Simulation summary

With LDA, we obtain for AlVO4 in F-43m (remark: doubtful) a directional harmonic mean hole mass ⟨1/mh*⟩⁻¹ of 1.714 mₑ. With optB86b-vdW, we obtain for Fe3 Zn1 in No. 187 a near-Fermi-level density of states (DOS, window half-width ≈ 0.2 eV) of 0.856 states/eV per atom and an average electron speed at the Fermi level of 2.698 10⁵ m/s. With r2SCAN, we obtain for LaLuS3 in Cmcm a conduction-band effective mass of 0.54 mₑ. With r2SCAN, we obtain for Pb4 S3 Se1 in No. 123 a formation energy from the elements of -0.7 eV per atom. Calculations on Mg4 N6 Nb1 Ta1 in No. 5 with TPSS (remark: doubtful: it includes the strain energy of another functional's geometry) yield a mixing enthalpy with respect to C2/c Mg2TaN3 and C2/c Mg2NbN3 of 0.134 meV atom⁻¹. Calculations on Sc4N2SbTe in P-6m2 with r2SCAN yield a near-Fermi-level density of states (DOS, window half-width ≈ 0.2 eV) of 0.668 states/eV per atom. Calculations on Al1 Cr2 Fe1 in No. 47 (+1.2% biaxial strain in the (001) plane) with PBEsol (remark: doubtful) yield an average volume per atom of 12 Å³/atom. With rev-vdW-DF2, we obtain for PdAlSn in F-43m a formation energy from the elements of -0.5 eV per atom. With PBEsol, we obtain for trigonal LiNbO3 (-0.5% biaxial strain in the (0001) plane) an average volume per atom of 10 Å³/atom. Experiment gives unstrained LiNbO3 (R3c) a volume of 10.63 Å³/atom (293 K, diffraction). Calculations on Cl6 In2 Ti1 in No. 12 with optB88-vdW yield an average volume per atom of 27 Å³/atom. Calculations on Rh2O3(II)-type Ga2O3 with HSE06 yield a calculated band gap of 4.2 eV. When Ga2O3 (beta, monoclinic, C2/m) is measured, the band gap is 4.6 eV (powder, 300 K, diffuse reflectance). With r2SCAN, we obtain for Al1 Pd1 Te4 in No. 12 (-0.8% biaxial strain in the (001) plane) a lowest zone-center optical phonon frequency (negative if imaginary) of 66.47 cm⁻¹. Calculations on GaBAsSb in P3m1 with HSE06 (remark: doubtful) yield a calculated Eg^dir of 0.457 eV. Calculations on Cd3 S1 Te3 Zn1 in No. 160 with PBEsol yield a G_VRH of 16.62 GPa, a polycrystalline Young's modulus (Hill) of 44.55 GPa, a C11 of 72.11 GPa, a C12 of 33.77 GPa and a C13 of 31.36 GPa. Calculations on Ge1 Mg2 N4 Si1 in No. 7 with r2SCAN yield a formation energy from the elements of -1.0 eV per atom. Calculations on Be2 Hg3 Se5 in No. 160 with optPBE-vdW (remark: without LO-TO splitting) yield a maximum zone-center phonon frequency (no LO-TO splitting) of 533 cm⁻¹. With r2SCAN, we obtain for La1 Lu1 O2 in No. 166 a calculated band gap of 0.0 eV. Calculations on Al2 Hf1 O5 in No. 15 with r2SCAN (remark: without LO-TO splitting) yield a maximum zone-center phonon frequency (no LO-TO splitting) of 819 cm⁻¹. Calculations on K2CaSn2S4 in C2/m (+2.4% biaxial strain in the (100) plane) with PBEsol yield an average volume per atom of 30 Å³/atom. Calculations on Ga2 Pd1 Sc3 in No. 123 with r2SCAN yield an average volume per atom of 18 Å³/atom. With PET-OMAD-S+D3(BJ) (machine-learned potential), we obtain for RbSrSbCl6 in P312 (remark: doubtful: it relaxed to a cell whose proportions differ from the given one's by over 8%) an average volume per atom of 32 Å³/atom. With SevenNet-0+D3(BJ) (machine-learned potential), we obtain for Ca1 I4 Sr1 in No. 10 (+1% biaxial strain in the (100) plane) (remark: without LO-TO splitting) a maximum zone-center phonon frequency (no LO-TO splitting) of 170 cm⁻¹. With r2SCAN, we obtain for Al6AsP2Sb3 in C2/m a formation energy from the elements of -0.1 eV per atom. With PBEsol, we obtain for Ag2 Ca3 Cu1 in No. 123 a bulk modulus B of 43 GPa.